First-principles data

MACE-MPA-0 (machine-learned potential) gives Sn2Pb7Si in #8 a volume per atom of 38.3 Å³/atom.
hybrid DFT (HSE06) gives trilithium vanadate (Li3VO4) in #139 a volume per atom of 8.1 Å³/atom. As measured, Li3VO4 (Pmn21) has a volume of 10.65 Å³/atom (diffraction).
MACE-MPA-0 (machine-learned potential) gives PdRu7Ge4 in #164 a volume per atom of 14.1 Å³/atom.
r²SCAN+rVV10 gives HfWSe4 in #10 (+2.25% biaxial strain in the (001) plane) a volume per atom of 23.2 Å³/atom.
DFT-PBEsol gives MgF2 in Cmce a volume per atom of 12.5 Å³/atom. As measured, MgF2 (P42/mnm) has a volume of 10.73 Å³/atom (diffraction).
rVV10 gives SiHBr3 in #173 (at 4 GPa) a volume per atom of 23.2 Å³/atom.
PET-OMat-S (machine-learned potential) predicts that TiCo6Si5 in #65 (at 1.5 GPa) has a volume per atom of 11.1 Å³/atom.
DFT (r2SCAN) predicts that ε-indium sulphide (-1% uniaxial strain along [11-20]) has a volume per atom of 22.3 Å³/atom. When unstrained In2S3 (R-3c) is measured, the volume is 21.83 Å³/atom (diffraction).